Task: estimate the HSE06+D3(BJ) result for CuH₂N (P4̄2₁m) (remark: doubtful: it relaxed to a cell whose proportions differ from the given one's by over 8%).
Answer: computed smallest direct gap 1.663 eV

Task: estimate the PBEsol result for Cr₁₀MnCu intermetallic (C2/m).
Answer: bulk modulus 219 GPa

Q: What does r²SCAN+rVV10 give for the cobalt palladium germanide CoPdGe₄ (R3̄m)?
A: The formation energy is -0.1 eV/atom.

Q: What does PET-MAD-S 1.6 (machine-learned potential) give for Fr2Rb3KH6 (Cm)?
A: The bulk modulus is 13 GPa.

Task: estimate the PBEsol result for the titanium tin oxide TiSnO₄ (I4₁/amd).
Answer: volume 12 Å³/atom

Q: What does r2SCAN give for the hafnium tantalum nitride HfTaN (P3m1) (keeping the HfZrN lattice) (remark: without LO-TO splitting)?
A: The highest zone-center phonon frequency is 435 cm-1.

Q: What does r²SCAN+SOC give for ε-dititanium nitride?
A: The volume is 12 Å³/atom.
In the lab, Ti2N (P42/mnm) shows a volume of 12.37 Å³/atom (diffraction).

Q: What does HSE06 give for the cadmium tin telluride Cd₄SnTe₅ (R3m) (keeping the Cd₄ZnTe₅ lattice)?
A: The computed band gap is 1.2 eV.

Task: estimate the HSE06 result for LaPb₂ intermetallic (I4₁/amd) (remark: without LO-TO splitting).
Answer: highest zone-center phonon frequency 130 cm-1

Q: What does r2SCAN give for HfRuIrGa intermetallic (F4̄3m)?
A: The volume is 15 Å³/atom.

Q: What does CAM-B3LYP give for As₂GaIn₃P₂ (Amm2)?
A: The computed band gap is 3.3 eV.

Q: What does optB88-vdW give for Mg₂PtPd intermetallic (P4/mmm)?
A: The density of states within about 0.2 eV of the Fermi level is 0.274 states/eV per atom and the mean Fermi velocity is 9.204 10⁵ m/s.

Task: estimate the MACE-MPA-0 (machine-learned potential) result for MoAlB4 (P6/mmm).
Answer: bulk modulus 323 GPa

Q: What does WC give for the hafnium molybdenum carbide HfMo₃C₄ (Cmmm)?
A: The density of states within about 0.2 eV of the Fermi level is 0.543 states/eV per atom.

Q: What does MACE-MPA-0 (machine-learned potential) give for TaNb3As2P2 (Cm) (-1.2% biaxial strain in the (001) plane) (remark: without LO-TO splitting)?
A: The highest zone-center phonon frequency is 328 cm-1.

Task: estimate the HSE06 result for Sb₂Se₄Si (R3̄m).
Answer: computed smallest direct gap 0.351 eV